DFT results

| formula | symmetry | system | theory | volume [Å³ per atom] | expt. |
|---|---|---|---|---|---|
| Li5Cl4Br | Immm | +2.4% (010) biaxial strain | PBEsol | 18 | - |
| LiAg3 | I4/mmm | - | PW91 | 17 | - |
| CdSnSb2 | I-42d | +1.5% (001) biaxial strain | PBEsol | 34 | - |
| PtIn2 | Fm-3m | - | MS2 | 21 | volume = 21.48 Å³/atom (diffraction) |